[PET-OMat-S (machine-learned potential)] UAu2 in Cmmm: energy of formation = -0.32 eV/atom
[PBEsol] Cr1 N4 Nb2 Ti1 in No. 74: theoretical band gap = 0.00 eV
[r2SCAN+SOC] Te4 Ti1 W1 in No. 8 (remark: doubtful: it includes the strain energy of another functional's geometry): energy of formation = -0.33 eV/atom
[r2SCAN] Li2 Mg1 S4 Si1 in No. 121: lowest optical phonon at the zone centre (negative if imaginary) = 123.9 cm⁻¹
[PBEsol] Co7 Nb2 in No. 12: net moment = 0.61 μB/atom
[PET-OMat-S (machine-learned potential)] Hf8Cr in I4/mmm: energy of formation = 0.18 eV/atom
[SG4] Al2 As3 Bi3 Ga4 in No. 156: shear modulus (Hill average) = 23.84 GPa, Young's modulus (Hill average) = 62.21 GPa, elastic constant C11 = 86.85 GPa, elastic constant C12 = 41.09 GPa, elastic constant C13 = 30.83 GPa, elastic constant C33 = 99.08 GPa
[r2SCAN] Bi5 La6 Sb1 in No. 12, +1.5% uniaxial deformation along [100], cell otherwise fixed: mean distance to the nearest neighbour = 3.319 Å, shortest distance from Sb to its first shell of neighbours = 3.304 Å, longest distance from Sb to its first shell of neighbours = 3.329 Å
[SevenNet-l3i5 (machine-learned potential)] Ag1 Ga2 Sc2 in No. 127: energy of formation = -0.50 eV/atom
[PBEsol] Rh7Zn in Fm-3m (remark: doubtful): density of states within about 0.2 eV of the Fermi level = 1.171 states/eV per atom
[PET-OMat-S (machine-learned potential)] As2 Au1 Pt1 in No. 164 (remark: without LO-TO splitting): top optical phonon = 162 cm-1
[PBEsol] Al1 Pt1 V1 in No. 194, same cell size and shape as MnPtAl: bulk modulus = 201 GPa
[SevenNet-l3i5 (machine-learned potential)] Ag1 Ge1 Rh2 in No. 221: volume = 14.9 Å³/atom
[r2SCAN] CoIrSb2O8 in P-1, +1.5% biaxial strain in the (010) plane: volume = 11.4 Å³/atom
[DD-RSH-CAM] hafnium(IV) oxide in No. 60, +0.75% uniaxial deformation along [001]: theoretical smallest direct gap = 7.537 eV; vs lab value: unstrained HfO2 (phase not stated): smallest direct gap 5.9 eV
[r2SCAN] Ga3 Ge2 O14 Sr3 Ta1 in No. 150, biaxially strained by +3% in the (0001) plane: volume = 14.1 Å³/atom
[SevenNet-0 (machine-learned potential)] O1 Si1 Y1 in No. 166: bulk modulus = 96 GPa
[mBEEF] Mn2RuAuSb2 in P-4m2: net moment = 1.32 μB/atom
[r2SCAN+rVV10] Pt2 Ta1 Te6 in No. 12: density = 8.924 g/cm³, mean distance to the nearest neighbour = 2.719 Å, lattice constant a = 14.16 Å, lattice constant b = 3.948 Å, lattice constant c = 9.113 Å, β of the conventional cell = 102.5 °
[r2SCAN] Mo1 Ni2 Rh1 in No. 123: density of states within about 0.2 eV of the Fermi level = 0.835 states/eV per atom, mean Fermi velocity = 3.003 10⁵ m/s, spin polarisation near the Fermi level = 43.10 %, shear modulus (Hill average) = 101.6 GPa, Young's modulus (Hill average) = 269.4 GPa, elastic constant C11 = 375.6 GPa
[PBEsol] Ni3Cd in Pmm2: orbital moment of the most magnetic element = 0.032 μB
[HSE06] Lu1 O1 Si1 in No. 166, shear strain of +3.38% between the [11-20] and [1-100] directions: theoretical band gap = 1.09 eV
[HSE06] Au1 F6 I1 in No. 71 (remark: doubtful: it includes the strain energy of another functional's geometry): energy of formation = -1.17 eV/atom
[MVS] Cr2 Ir1 O8 Sb1 in No. 65 (remark: doubtful): net moment = 0.33 μB/atom
[rMS-RPBEl] Cd2 Hg4 S3 Se3 in No. 1 (remark: doubtful: it includes the strain energy of another functional's geometry): energy of formation = -0.25 eV/atom
[HSEsol] Au4 Ti1 in No. 87: theoretical band gap = 0.00 eV
[TASK] wurtzite ZnS in P63mc: mean electron mass = 0.24 m_e; vs lab value: electron mass 0.28 m_e (experimental value quoted from Madelung's 1992 compilation)
[GFN1-xTB (tight binding)] titanium(IV) carbide in No. 194, under 8 GPa pressure: volume = 10.1 Å³/atom; vs lab value: TiC (Fm-3m) at ambient pressure: volume 10.13 Å³/atom (diffraction)
[rev-vdW-DF2] In1 Nb1 S3 in No. 11: density of states within about 0.2 eV of the Fermi level = 0.203 states/eV per atom
[PBEsol] Ag1 Cu1 O4 Pd1 in No. 74 (remark: doubtful: two programs disagree under PBEsol): energy of formation = -0.37 eV/atom
[LC-ωPBE] Br4 Cl2 Cs2 Se1 in No. 139: theoretical band gap = 7.11 eV
[RPA@r2SCAN] Ir2 Ni1 Pt1 in No. 25: energy relative to the I-4m2 structure = -11.41 meV/atom